## HgAt (space group Fm-3m)
LAK results
mean atomic volume: 39.9 A^3/atom

## L12 YPt3 (space group Pm-3m)
DFT-PBEsol results
mean atomic volume: 16.8 A^3/atom
measured: volume = 16.84 Å³/atom (diffraction)